Relaxed structures from a DFT study of Mn on Mo's site in MoS2 (R3m)

They can include metastable forms and reference structures, such as a clean host or a free molecule. Learned potentials proposed many of the starting structures, and made any amorphous part.

A periodic cell (MnMo15S32, charge +1), relaxed in r2SCAN+rVV10:
48
Lattice="6.3508 -3.6667 -6.1949 0 7.3333 -6.1949 6.3508 3.6667 6.1949" pbc="T T T"
S 4.769 0.912 -7.748
S 6.354 3.668 -7.746
Mo 6.354 1.832 -6.194
Mo 4.763 4.589 -6.196
Mo 7.945 4.589 -6.196
S 6.354 -1.92 -4.702
S 1.514 6.466 -4.702
S 11.195 6.467 -4.703
S 4.767 0.909 -4.644
S 7.941 0.909 -4.643
S 3.17 3.676 -4.645
S 6.354 3.67 -4.642
S 9.539 3.677 -4.645
S 4.76 6.421 -4.64
S 7.949 6.422 -4.642
S 4.76 -0.914 -1.559
S 7.947 -0.915 -1.56
S 3.178 1.836 -1.563
S 6.354 1.838 -1.563
S 9.531 1.836 -1.565
S 1.59 4.578 -1.552
S 4.766 4.585 -1.559
S 7.942 4.584 -1.56
S 3.186 7.341 -1.552
S 6.355 7.335 -1.564
S 9.523 7.342 -1.553
Mn 0.004 0.005 -0.003
Mo 3.171 0.008 -0.003
Mo 6.354 0.01 -0.004
Mo 9.538 0.008 -0.005
Mo 1.591 2.737 -0.001
Mo 11.118 2.737 -0.003
Mo 4.767 2.75 -0.004
Mo 7.942 2.75 -0.005
Mo 3.184 5.5 -0.001
Mo 6.354 5.503 -0.005
Mo 9.524 5.5 -0.002
Mo 4.781 8.264 -0.004
Mo 7.927 8.264 -0.003
S 3.18 1.836 1.56
S 6.355 1.837 1.554
S 9.529 1.836 1.558
S 4.769 4.585 1.553
S 7.94 4.584 1.552
S 6.354 7.334 1.558
S 4.844 2.799 4.695
S 7.866 2.799 4.696
S 6.355 5.415 4.698

A periodic cell (MnMo15S32, charge -1, atomic moments summing to 2.1 μB), relaxed in r2SCAN+rVV10 with forces of up to 0.16 eV/Å left:
48
Lattice="6.3508 -3.6667 -6.1949 0 7.3333 -6.1949 6.3508 3.6667 6.1949" pbc="T T T"
S 4.769 0.917 -7.753
S 6.354 3.669 -7.748
Mn 6.352 -3.566 -6.196
Mo 3.184 1.843 -6.199
Mo 6.354 1.834 -6.199
Mo 9.525 1.843 -6.199
Mo 4.761 4.584 -6.198
Mo 7.948 4.584 -6.198
Mo 3.203 7.331 -6.196
Mo 6.354 7.32 -6.198
Mo 9.506 7.33 -6.196
S 6.354 -1.853 -4.674
S 1.494 6.474 -4.728
S 11.213 6.473 -4.726
S 4.769 0.917 -4.644
S 7.94 0.917 -4.644
S 3.175 3.673 -4.635
S 6.354 3.668 -4.646
S 9.533 3.673 -4.636
S 4.768 6.408 -4.633
S 7.941 6.407 -4.633
S 4.767 -0.925 -1.566
S 7.942 -0.926 -1.566
S 3.181 1.828 -1.555
S 6.355 1.828 -1.556
S 9.528 1.827 -1.555
S 1.589 4.584 -1.558
S 4.763 4.579 -1.556
S 7.947 4.579 -1.555
S 3.182 7.34 -1.566
S 6.354 7.318 -1.564
S 9.527 7.34 -1.566
S 0.003 1.811 -1.527
Mo 4.768 2.746 -0.003
Mo 7.942 2.746 -0.003
Mo 1.605 2.757 -0.003
Mo 11.104 2.758 -0.003
Mo 6.354 5.493 -0.003
Mo 4.779 8.21 -0.003
Mo 7.929 8.21 -0.003
S 4.761 4.58 1.55
S 7.948 4.58 1.549
S 3.182 1.83 1.553
S 6.355 1.829 1.55
S 9.527 1.829 1.554
S 6.354 7.316 1.559
S 4.861 2.807 4.725
S 7.846 2.808 4.726

A periodic cell (MnMo15S32, charge -3), relaxed in r2SCAN+rVV10 with forces of up to 0.14 eV/Å left:
48
Lattice="6.3508 -3.6667 -6.1949 0 7.3333 -6.1949 6.3508 3.6667 6.1949" pbc="T T T"
S 6.358 3.669 -7.764
Mo 7.922 -0.909 -6.209
Mo 3.197 1.844 -6.214
Mo 6.338 1.829 -6.217
Mo 9.49 1.846 -6.213
Mo 4.764 4.571 -6.214
Mo 7.951 4.587 -6.212
Mo 3.169 7.32 -6.21
Mo 6.364 7.309 -6.211
S 11.279 6.505 -4.794
S 6.319 -1.858 -4.714
S 7.915 0.914 -4.654
S 6.357 3.667 -4.664
S 1.559 6.4 -4.7
S 4.759 6.406 -4.659
S 4.762 0.93 -4.644
S 3.192 3.656 -4.648
S 9.516 3.669 -4.64
S 7.947 6.407 -4.637
S 4.759 -0.924 -1.568
S 7.947 -0.927 -1.591
S 3.152 1.824 -1.567
S 6.334 1.822 -1.566
S 9.504 1.839 -1.568
S 1.567 4.578 -1.578
S 4.736 4.576 -1.559
S 7.93 4.582 -1.563
S 11.109 4.6 -1.593
S 3.166 7.338 -1.587
S 6.346 7.32 -1.565
S 9.541 7.324 -1.583
S 12.67 1.801 -1.51
S 7.909 10.065 -1.528
Mo 9.473 0.023 -0.014
Mn 0.221 0.102 -0.016
Mo 4.745 2.736 -0.017
Mo 7.919 2.741 -0.014
Mo 11.054 2.803 -0.02
Mo 6.331 5.489 -0.014
Mo 4.747 8.192 -0.015
Mo 7.959 8.181 -0.016
S 3.156 1.826 1.54
S 6.333 1.82 1.536
S 9.508 1.84 1.537
S 4.733 4.574 1.529
S 7.933 4.581 1.537
S 6.347 7.32 1.536
S 4.929 2.84 4.769

A periodic cell (MnMo15S32, charge -3, atomic moments summing to 3.8 μB), relaxed in r2SCAN+rVV10 with forces of up to 0.38 eV/Å left:
48
Lattice="6.3508 -3.6667 -6.1949 0 7.3333 -6.1949 6.3508 3.6667 6.1949" pbc="T T T"
S 6.346 3.664 -7.758
S 9.506 3.662 -7.76
S 6.357 -1.822 -7.736
S 1.588 6.422 -7.721
S 11.097 6.403 -7.726
Mo 4.742 -0.873 -6.199
Mo 3.203 1.848 -6.203
Mo 6.351 1.833 -6.202
Mo 9.5 1.842 -6.2
Mo 1.621 4.538 -6.198
Mo 11.08 4.547 -6.196
Mo 4.768 4.579 -6.2
Mo 7.927 4.575 -6.199
Mo 6.349 7.312 -6.197
Mo 9.484 7.328 -6.192
S 6.355 -1.825 -4.664
S 1.591 6.418 -4.667
S 11.085 6.395 -4.65
S 4.771 0.925 -4.632
S 7.933 0.931 -4.629
S 3.19 3.663 -4.633
S 6.348 3.663 -4.645
S 9.506 3.657 -4.637
S 4.774 6.407 -4.631
S 7.928 6.405 -4.635
S 4.775 -0.922 -1.566
S 7.93 -0.923 -1.56
S 6.356 1.829 -1.551
S 1.581 4.596 -1.573
S 4.761 4.593 -1.55
S 11.122 4.593 -1.575
S 9.54 7.335 -1.573
S 3.185 1.84 -1.546
S 9.531 1.826 -1.544
S 7.947 4.591 -1.55
S 6.346 7.347 -1.545
Mo 3.237 0.008 -0.002
Mn 0.123 0.091 -0.008
Mo 7.943 2.749 -0.003
Mo 1.62 2.798 -0.002
Mo 4.772 2.753 -0.001
Mo 6.354 5.507 -0.001
S 3.185 1.837 1.544
S 6.357 1.83 1.549
S 9.531 1.828 1.543
S 4.76 4.589 1.549
S 7.951 4.59 1.544
S 6.348 7.347 1.541

A periodic cell (MnMo15S32, charge -2, atomic moments summing to 3 μB), relaxed in r2SCAN+rVV10 with forces of up to 0.16 eV/Å left:
48
Lattice="6.3508 -3.6667 -6.1949 0 7.3333 -6.1949 6.3508 3.6667 6.1949" pbc="T T T"
S 3.189 3.67 -7.763
S 6.354 3.666 -7.753
S 6.354 -1.883 -7.691
S 1.538 6.451 -7.681
S 11.171 6.45 -7.681
Mn 6.354 -3.649 -6.199
Mo 3.2 1.846 -6.2
Mo 6.354 1.831 -6.201
Mo 9.508 1.847 -6.199
Mo 1.608 4.548 -6.196
Mo 4.768 4.582 -6.199
Mo 7.94 4.582 -6.199
Mo 6.355 7.317 -6.198
S 6.354 -1.882 -4.705
S 1.538 6.45 -4.709
S 11.17 6.449 -4.708
S 4.775 0.922 -4.633
S 7.933 0.922 -4.633
S 3.191 3.67 -4.633
S 6.354 3.665 -4.647
S 9.518 3.67 -4.633
S 4.773 6.41 -4.634
S 7.936 6.409 -4.634
S 4.773 -0.923 -1.566
S 7.936 -0.923 -1.566
S 3.186 1.836 -1.555
S 6.354 1.83 -1.553
S 9.522 1.836 -1.555
S 1.584 4.588 -1.571
S 7.947 4.59 -1.55
S 11.124 4.587 -1.571
S 3.169 7.338 -1.567
S 6.354 7.338 -1.553
S 4.761 4.59 -1.55
Mo 3.224 0.012 -0.001
Mo 9.485 0.013 -0.002
Mo 1.622 2.78 -0.003
Mo 4.769 2.751 -0.002
Mo 7.94 2.751 -0.002
Mo 11.087 2.78 -0.003
Mo 6.354 5.506 -0.001
Mo 4.75 8.215 -0.001
S 6.355 1.831 1.548
S 4.759 4.591 1.546
S 7.95 4.591 1.546
S 3.187 1.837 1.553
S 9.522 1.837 1.553
S 6.354 7.337 1.552

A periodic cell (MnMo15S32, atomic moments summing to 1.2 μB), relaxed in r2SCAN+rVV10 with forces of up to 0.12 eV/Å left:
48
Lattice="6.3508 -3.6667 -6.1949 0 7.3333 -6.1949 6.3508 3.6667 6.1949" pbc="T T T"
S 4.766 0.934 -7.761
S 6.352 3.679 -7.753
S 6.353 -1.845 -7.722
Mn 6.354 -3.556 -6.206
Mo 4.768 -0.895 -6.207
Mo 7.939 -0.895 -6.206
Mo 3.177 1.843 -6.205
Mo 6.353 1.844 -6.204
Mo 4.753 4.586 -6.204
Mo 7.953 4.586 -6.204
Mo 3.169 7.326 -6.205
S 6.353 -1.845 -4.69
S 6.353 3.678 -4.651
S 1.483 6.458 -4.724
S 11.223 6.458 -4.723
S 4.766 0.93 -4.648
S 7.94 0.93 -4.648
S 3.17 3.673 -4.639
S 9.536 3.674 -4.64
S 4.751 6.415 -4.648
S 7.956 6.415 -4.649
S 4.751 -0.919 -1.567
S 7.953 -0.919 -1.567
S 3.165 1.827 -1.564
S 6.352 1.828 -1.563
S 9.54 1.828 -1.564
S 1.588 4.601 -1.566
S 4.759 4.574 -1.563
S 7.946 4.574 -1.563
S 3.182 7.34 -1.575
S 6.352 7.301 -1.573
S 9.522 7.34 -1.574
Mo 6.354 -0.004 -0.01
Mo 9.538 -0.007 -0.011
Mo 4.76 2.74 -0.011
Mo 7.948 2.74 -0.011
Mo 3.18 5.509 -0.01
Mo 6.354 5.479 -0.009
Mo 4.79 8.198 -0.011
Mo 7.918 8.198 -0.01
S 3.167 1.829 1.545
S 6.354 1.827 1.542
S 9.539 1.828 1.544
S 4.759 4.571 1.544
S 7.947 4.571 1.544
S 6.353 7.299 1.556
S 4.871 2.791 4.705
S 7.836 2.79 4.705

A periodic cell (MnMo15S32, charge -3, atomic moments summing to 3.8 μB), relaxed in r2SCAN+rVV10 with forces of up to 0.14 eV/Å left:
48
Lattice="6.3508 -3.6667 -6.1949 0 7.3333 -6.1949 6.3508 3.6667 6.1949" pbc="T T T"
S 4.777 0.933 -7.757
S 3.199 3.666 -7.757
S 6.359 3.671 -7.751
S 4.782 6.408 -7.756
S 6.359 -1.81 -7.725
S 1.588 6.416 -7.711
S 11.132 6.416 -7.709
Mo 4.758 -0.877 -6.19
Mo 3.208 1.847 -6.191
Mo 6.361 1.84 -6.196
Mo 9.515 1.847 -6.192
Mo 1.627 4.534 -6.187
Mo 4.779 4.581 -6.193
Mo 7.942 4.581 -6.194
Mo 3.234 7.331 -6.188
Mo 6.361 7.311 -6.193
Mo 9.486 7.331 -6.188
S 6.361 -1.803 -4.655
S 1.591 6.415 -4.665
S 11.125 6.412 -4.663
S 4.781 0.935 -4.628
S 7.941 0.934 -4.629
S 3.205 3.662 -4.622
S 6.361 3.669 -4.637
S 9.516 3.662 -4.623
S 4.787 6.406 -4.625
S 7.934 6.405 -4.626
S 7.937 -0.926 -1.562
S 1.592 4.6 -1.562
S 3.169 7.332 -1.563
S 3.176 1.831 -1.54
S 6.36 1.828 -1.544
S 9.543 1.831 -1.54
S 4.767 4.585 -1.542
S 7.953 4.584 -1.542
S 6.361 7.331 -1.539
Mo 4.769 2.745 0.005
Mo 7.952 2.745 0.006
Mo 1.612 2.789 0.005
Mo 6.361 5.497 0.009
Mo 4.744 8.199 0.007
Mn 6.351 10.816 -0.002
S 3.177 1.831 1.552
S 6.36 1.826 1.554
S 9.544 1.831 1.551
S 4.764 4.583 1.557
S 7.957 4.582 1.557
S 6.361 7.33 1.556

A periodic cell (MnMo31S64, charge +1), relaxed in r2SCAN+rVV10:
96
Lattice="-12.7017 0 0 -6.3508 -11 0 -6.3508 -3.6667 12.3898" pbc="T T T"
Mn -19.051 -10.999 0
Mo -4.767 -8.257 -0.001
Mo -6.351 -5.505 -0.001
S -6.35 -9.254 1.498
S -11.188 -0.874 1.497
S -1.512 -0.873 1.497
S -15.881 -9.169 1.559
S -12.702 -9.164 1.556
S -9.524 -9.168 1.558
S -14.288 -6.418 1.557
S -11.116 -6.417 1.556
S -7.936 -6.425 1.553
S -4.766 -6.423 1.555
S -12.701 -3.663 1.558
S -9.531 -3.661 1.553
S -6.351 -3.667 1.552
S -3.171 -3.661 1.555
S -7.945 -0.916 1.554
S -4.756 -0.915 1.554
S -19.052 -11 4.644
S -15.877 -11.001 4.641
S -12.701 -11 4.643
S -9.525 -11.001 4.641
S -17.465 -8.25 4.641
S -7.937 -8.25 4.641
S -14.289 -8.25 4.643
S -11.113 -8.25 4.644
S -15.877 -5.5 4.643
S -12.701 -5.499 4.644
S -9.525 -5.5 4.643
S -6.35 -5.5 4.642
S -14.289 -2.749 4.641
S -11.113 -2.749 4.641
S -7.938 -2.75 4.642
S -4.762 -2.75 4.642
Mo -17.465 -10.083 6.195
Mo -14.29 -10.084 6.195
Mo -11.114 -10.083 6.195
Mo -7.939 -10.083 6.195
Mo -15.878 -7.333 6.195
Mo -12.702 -7.333 6.196
Mo -9.526 -7.333 6.195
Mo -6.351 -7.334 6.194
Mo -14.29 -4.582 6.196
Mo -11.114 -4.582 6.196
Mo -7.938 -4.583 6.195
Mo -4.764 -4.583 6.195
Mo -12.702 -1.833 6.195
Mo -9.527 -1.833 6.194
Mo -6.351 -1.834 6.195
Mo -3.175 -1.833 6.194
S -19.052 -11 7.748
S -15.878 -11 7.748
S -9.526 -11 7.748
S -17.465 -8.25 7.748
S -14.29 -8.251 7.749
S -11.113 -8.25 7.749
S -7.938 -8.25 7.748
S -12.702 -5.499 7.749
S -6.351 -5.501 7.747
S -14.289 -2.75 7.749
S -11.114 -2.749 7.748
S -7.939 -2.75 7.747
S -4.763 -2.75 7.747
S -12.702 -11.002 7.751
S -15.879 -5.499 7.751
S -9.524 -5.499 7.751
S -22.232 -12.836 10.83
S -19.053 -12.831 10.831
S -15.873 -12.835 10.829
S -20.639 -10.084 10.831
S -17.466 -10.084 10.832
S -14.286 -10.091 10.836
S -11.117 -10.09 10.834
S -19.052 -7.329 10.829
S -15.882 -7.327 10.836
S -12.701 -7.334 10.836
S -9.521 -7.328 10.834
S -14.296 -4.582 10.834
S -11.106 -4.582 10.834
S -12.7 -12.92 10.893
S -17.538 -4.54 10.892
S -7.862 -4.54 10.892
Mo -22.237 -14.664 12.388
Mo -19.053 -14.657 12.388
Mo -15.866 -14.664 12.388
Mo -20.645 -11.918 12.388
Mo -17.463 -11.918 12.388
Mo -14.285 -11.928 12.388
Mo -22.221 -9.171 12.388
Mo -19.054 -9.163 12.388
Mo -15.884 -9.171 12.388
Mo -17.472 -6.408 12.388
Mo -14.294 -6.413 12.388
Mo -11.11 -6.413 12.388
Mo -7.933 -6.41 12.388

A periodic cell (MnMo31S64, charge -1, atomic moments summing to 2.1 μB), relaxed in r2SCAN+rVV10:
96
Lattice="-12.7017 0 0 -6.3508 -11 0 -6.3508 -3.6667 12.3898" pbc="T T T"
Mn -6.346 -10.898 0.002
Mo -14.292 -8.256 0.002
Mo -11.114 -8.256 0.002
Mo -17.452 -8.23 0.003
Mo -7.954 -8.232 0.003
Mo -12.703 -5.512 0.002
Mo -9.521 -5.487 0.001
Mo -6.352 -5.493 0.001
Mo -3.185 -5.49 0.001
Mo -14.269 -2.79 0.003
Mo -11.131 -2.792 0.002
Mo -7.947 -2.744 0.001
Mo -4.757 -2.743 0.001
Mo -9.507 -0.007 0.002
Mo -6.351 -0.015 0.001
Mo -3.196 -0.007 0.003
S -6.351 -9.181 1.531
S -11.205 -0.863 1.48
S -1.493 -0.859 1.479
S -15.88 -9.172 1.553
S -12.702 -9.174 1.552
S -9.525 -9.172 1.554
S -14.297 -6.422 1.552
S -11.109 -6.422 1.552
S -7.937 -6.41 1.558
S -4.767 -6.41 1.56
S -12.701 -3.687 1.562
S -9.531 -3.658 1.565
S -6.351 -3.661 1.551
S -3.17 -3.657 1.563
S -7.941 -0.923 1.567
S -4.76 -0.922 1.568
S -19.052 -10.995 4.641
S -15.879 -10.997 4.638
S -12.701 -10.996 4.64
S -9.524 -10.997 4.638
S -17.465 -8.246 4.64
S -14.29 -8.246 4.639
S -11.113 -8.246 4.639
S -7.938 -8.246 4.64
S -15.877 -5.496 4.641
S -12.701 -5.497 4.639
S -9.525 -5.497 4.642
S -6.351 -5.496 4.642
S -14.289 -2.744 4.639
S -11.114 -2.744 4.639
S -7.938 -2.747 4.642
S -4.763 -2.747 4.642
Mo -19.053 -12.828 6.195
Mo -15.878 -12.829 6.194
Mo -12.703 -12.829 6.195
Mo -9.527 -12.829 6.194
Mo -17.466 -10.079 6.195
Mo -14.29 -10.079 6.193
Mo -11.114 -10.079 6.193
Mo -7.939 -10.079 6.195
Mo -15.878 -7.33 6.195
Mo -12.702 -7.33 6.193
Mo -9.527 -7.33 6.195
Mo -6.351 -7.33 6.194
Mo -14.29 -4.579 6.193
Mo -11.115 -4.579 6.193
Mo -7.939 -4.579 6.195
Mo -4.764 -4.579 6.195
S -15.877 -10.996 7.749
S -12.702 -10.996 7.749
S -9.527 -10.997 7.749
S -17.465 -8.247 7.75
S -14.289 -8.247 7.749
S -11.115 -8.247 7.749
S -12.702 -5.496 7.748
S -14.29 -2.746 7.749
S -11.114 -2.746 7.749
S -4.763 -2.746 7.75
S -19.053 -10.996 7.75
S -7.939 -8.247 7.75
S -15.879 -5.495 7.751
S -9.525 -5.495 7.751
S -6.351 -5.497 7.751
S -7.939 -2.746 7.75
S -22.231 -12.838 10.841
S -19.052 -12.84 10.842
S -15.874 -12.838 10.841
S -20.646 -10.089 10.842
S -17.459 -10.089 10.842
S -14.288 -10.077 10.836
S -11.117 -10.077 10.833
S -19.052 -7.353 10.832
S -15.882 -7.324 10.828
S -12.702 -7.327 10.842
S -9.52 -7.324 10.831
S -14.292 -4.588 10.827
S -11.11 -4.588 10.826
S -12.702 -12.849 10.865
S -17.555 -4.53 10.916
S -7.843 -4.526 10.917

A periodic cell (MnMo31S64, charge -2, atomic moments summing to 3 μB), relaxed in r2SCAN+rVV10:
96
Lattice="-12.7017 0 0 -6.3508 -11 0 -6.3508 -3.6667 12.3898" pbc="T T T"
Mo -15.833 -10.989 0.005
Mo -9.57 -10.989 0.006
Mn -6.349 -10.997 0.001
Mo -17.433 -8.219 0.005
Mo -14.288 -8.25 0.004
Mo -11.116 -8.25 0.005
Mo -7.971 -8.218 0.005
Mo -12.702 -5.501 0.005
Mo -9.512 -5.492 0.003
Mo -6.351 -5.502 0.003
Mo -3.19 -5.493 0.003
Mo -14.302 -2.793 0.006
Mo -11.102 -2.794 0.006
Mo -7.939 -2.75 0.003
Mo -4.762 -2.75 0.003
Mo -6.351 -0.017 0.004
S -6.351 -9.217 1.501
S -11.158 -0.891 1.501
S -1.542 -0.891 1.5
S -15.873 -9.165 1.557
S -12.702 -9.173 1.555
S -9.531 -9.165 1.557
S -14.294 -6.415 1.555
S -11.109 -6.414 1.555
S -7.934 -6.41 1.568
S -4.768 -6.411 1.568
S -12.702 -3.672 1.557
S -9.518 -3.666 1.568
S -6.351 -3.668 1.554
S -3.184 -3.667 1.569
S -7.935 -0.925 1.568
S -4.767 -0.926 1.569
S -19.053 -11 4.634
S -15.878 -11.001 4.636
S -12.702 -11.002 4.638
S -9.525 -11.001 4.636
S -17.466 -8.251 4.636
S -14.29 -8.25 4.637
S -11.114 -8.25 4.637
S -7.937 -8.251 4.636
S -15.878 -5.5 4.638
S -12.702 -5.5 4.637
S -9.525 -5.499 4.638
S -6.351 -5.499 4.638
S -7.938 -2.751 4.638
S -4.764 -2.751 4.638
S -14.29 -2.749 4.636
S -11.114 -2.749 4.636
Mo -17.466 -10.084 6.191
Mo -14.289 -10.084 6.192
Mo -11.114 -10.084 6.192
Mo -7.937 -10.084 6.191
Mo -15.878 -7.333 6.192
Mo -12.702 -7.333 6.192
Mo -9.526 -7.333 6.192
Mo -6.351 -7.333 6.192
Mo -14.29 -4.583 6.192
Mo -11.113 -4.584 6.192
Mo -7.937 -4.583 6.194
Mo -4.764 -4.583 6.194
Mo -12.702 -1.832 6.191
Mo -9.526 -1.834 6.192
Mo -6.35 -1.835 6.194
Mo -3.176 -1.834 6.192
S -19.053 -11 7.749
S -15.878 -11 7.747
S -9.526 -11 7.748
S -17.465 -8.251 7.748
S -14.29 -8.25 7.747
S -11.114 -8.25 7.747
S -7.939 -8.251 7.748
S -12.702 -5.5 7.747
S -14.289 -2.75 7.748
S -11.114 -2.75 7.747
S -12.702 -11.001 7.75
S -15.878 -5.5 7.751
S -9.525 -5.5 7.751
S -6.351 -5.501 7.751
S -7.939 -2.75 7.751
S -4.763 -2.75 7.751
S -22.223 -12.831 10.843
S -19.053 -12.839 10.844
S -15.882 -12.831 10.843
S -20.644 -10.081 10.844
S -17.461 -10.081 10.844
S -14.285 -10.078 10.829
S -11.118 -10.079 10.829
S -19.053 -7.338 10.843
S -15.87 -7.332 10.83
S -12.702 -7.334 10.842
S -9.533 -7.333 10.829
S -14.287 -4.591 10.829
S -11.117 -4.591 10.829
S -12.702 -12.886 10.901
S -17.512 -4.556 10.902
S -7.89 -4.556 10.903

A periodic cell (MnMo31S64, atomic moments summing to 1.2 μB), relaxed in r2SCAN+rVV10:
96
Lattice="-12.7017 0 0 -6.3508 -11 0 -6.3508 -3.6667 12.3898" pbc="T T T"
Mn -6.348 -10.88 0.001
Mo -14.297 -8.258 0
Mo -11.109 -8.258 -0.001
Mo -7.933 -8.227 0
Mo -4.768 -8.223 0
Mo -12.703 -5.519 -0.001
Mo -9.527 -5.492 -0.001
Mo -6.351 -5.49 -0.001
Mo -3.178 -5.496 -0.001
Mo -14.263 -2.794 0
Mo -11.14 -2.795 0
Mo -7.95 -2.745 -0.001
Mo -4.754 -2.745 -0.001
Mo -9.539 -0.004 0
Mo -6.352 -0.002 -0.001
Mo -3.162 -0.005 -0.001
S -6.35 -9.168 1.524
S -11.217 -0.875 1.483
S -1.483 -0.873 1.483
S -15.889 -9.172 1.554
S -12.702 -9.172 1.552
S -9.514 -9.172 1.553
S -14.295 -6.428 1.553
S -11.109 -6.428 1.553
S -7.938 -6.402 1.557
S -4.765 -6.4 1.56
S -12.702 -3.699 1.563
S -9.536 -3.659 1.561
S -6.351 -3.656 1.551
S -3.166 -3.661 1.559
S -7.954 -0.917 1.554
S -4.748 -0.917 1.553
S -19.052 -10.996 4.642
S -15.878 -10.998 4.639
S -12.701 -10.998 4.64
S -9.524 -10.998 4.639
S -17.465 -8.246 4.64
S -14.29 -8.246 4.641
S -11.113 -8.246 4.641
S -7.938 -8.246 4.64
S -15.877 -5.496 4.642
S -12.701 -5.497 4.641
S -9.526 -5.496 4.642
S -6.351 -5.497 4.641
S -14.289 -2.745 4.64
S -11.114 -2.745 4.64
S -7.938 -2.747 4.641
S -4.763 -2.747 4.641
Mo -19.053 -12.829 6.194
Mo -15.878 -12.83 6.194
Mo -12.702 -12.83 6.194
Mo -9.526 -12.83 6.193
Mo -17.465 -10.079 6.194
Mo -14.29 -10.08 6.193
Mo -11.114 -10.08 6.193
Mo -7.939 -10.079 6.194
Mo -15.878 -7.329 6.195
Mo -12.702 -7.33 6.195
Mo -9.526 -7.33 6.195
Mo -6.351 -7.33 6.194
Mo -14.29 -4.579 6.194
Mo -11.114 -4.579 6.194
Mo -7.939 -4.58 6.194
Mo -4.764 -4.58 6.194
S -19.053 -10.996 7.749
S -15.877 -10.997 7.748
S -12.702 -10.997 7.749
S -9.526 -10.997 7.748
S -17.465 -8.247 7.749
S -14.29 -8.247 7.749
S -11.114 -8.247 7.749
S -7.939 -8.247 7.749
S -12.702 -5.496 7.749
S -6.351 -5.498 7.749
S -14.29 -2.746 7.749
S -11.114 -2.746 7.749
S -7.939 -2.747 7.748
S -4.763 -2.747 7.748
S -15.879 -5.495 7.751
S -9.525 -5.495 7.751
S -22.24 -12.838 10.836
S -19.052 -12.839 10.837
S -15.864 -12.838 10.836
S -20.645 -10.095 10.837
S -17.459 -10.094 10.837
S -14.288 -10.068 10.833
S -11.115 -10.067 10.83
S -19.052 -7.365 10.827
S -15.886 -7.326 10.829
S -12.702 -7.323 10.839
S -9.516 -7.328 10.83
S -14.305 -4.584 10.836
S -11.098 -4.584 10.837
S -12.7 -12.835 10.868
S -17.567 -4.542 10.909
S -7.833 -4.54 10.909

A periodic cell (MnMo15S32, charge +1), relaxed in HSE06:
48
Lattice="6.3508 -3.6667 -6.1949 0 7.3333 -6.1949 6.3508 3.6667 6.1949" pbc="T T T"
S 4.768 0.915 -7.729
S 7.94 0.914 -7.729
S 3.172 3.676 -7.729
S 6.354 3.67 -7.728
S 9.536 3.676 -7.729
S 4.76 6.42 -7.734
S 7.947 6.419 -7.735
Mo 4.774 -0.927 -6.197
Mo 6.355 1.834 -6.195
Mo 1.58 4.601 -6.198
Mo 4.764 4.587 -6.196
Mo 7.945 4.587 -6.196
S 6.354 -1.916 -4.721
S 4.768 0.912 -4.663
S 7.941 0.912 -4.663
S 3.17 3.676 -4.665
S 6.354 3.671 -4.661
S 9.538 3.676 -4.665
S 4.761 6.421 -4.661
S 7.949 6.421 -4.661
S 1.516 6.465 -4.72
S 11.192 6.465 -4.72
S 1.516 -0.869 -1.48
S 0.003 1.753 -1.477
S 3.172 1.833 -1.542
S 6.354 1.837 -1.542
S 9.536 1.834 -1.543
S 4.766 4.585 -1.539
S 7.941 4.585 -1.54
S 6.354 7.341 -1.544
Mn 0.004 0.003 -0.002
Mo 3.168 -0.001 -0.003
Mo 6.355 0.007 -0.004
Mo 9.541 -0.001 -0.004
Mo 1.585 2.74 -0.002
Mo 4.764 2.747 -0.004
Mo 7.945 2.747 -0.004
Mo 3.184 5.5 -0.002
Mo 6.355 5.504 -0.005
Mo 9.525 5.499 -0.003
Mo 4.779 8.268 -0.004
S 3.175 1.834 1.539
S 6.355 1.836 1.534
S 9.534 1.833 1.538
S 4.769 4.584 1.533
S 7.94 4.584 1.532
S 6.354 7.339 1.539
S 4.841 2.798 4.715

A periodic cell (MnMo15S32, net moment 1 μB), relaxed in HSE06:
48
Lattice="6.3508 -3.6667 -6.1949 0 7.3333 -6.1949 6.3508 3.6667 6.1949" pbc="T T T"
S 6.353 -1.805 -7.716
S 4.764 0.943 -7.745
S 7.941 0.943 -7.745
S 6.352 3.678 -7.734
S 4.76 6.41 -7.745
S 7.945 6.41 -7.745
Mn 6.353 -3.562 -6.206
Mo 4.761 -0.873 -6.206
Mo 7.946 -0.873 -6.206
Mo 3.18 1.843 -6.205
Mo 6.353 1.845 -6.204
Mo 4.755 4.587 -6.204
Mo 7.952 4.587 -6.205
Mo 3.188 7.317 -6.204
Mo 6.354 7.326 -6.205
Mo 9.518 7.316 -6.205
S 6.353 -1.804 -4.696
S 4.764 0.941 -4.663
S 7.942 0.941 -4.664
S 3.169 3.669 -4.659
S 6.353 3.678 -4.672
S 9.537 3.669 -4.659
S 1.511 6.444 -4.731
S 4.76 6.41 -4.664
S 7.946 6.41 -4.664
S 11.195 6.444 -4.731
S 3.183 7.336 -1.556
S 6.352 7.292 -1.555
S 9.521 7.335 -1.556
S 3.167 1.829 -1.541
S 6.353 1.827 -1.544
S 9.539 1.829 -1.541
S 4.759 4.57 -1.543
S 7.946 4.57 -1.543
S 4.842 10.11 -1.483
S 7.863 10.111 -1.483
Mo 4.762 2.738 -0.01
Mo 7.945 2.738 -0.01
Mo 3.177 5.51 -0.01
Mo 6.353 5.477 -0.01
Mo 4.789 8.187 -0.011
Mo 7.917 8.188 -0.011
S 3.168 1.829 1.523
S 6.353 1.826 1.524
S 9.538 1.829 1.522
S 4.759 4.569 1.524
S 7.947 4.569 1.524
S 6.353 7.292 1.535
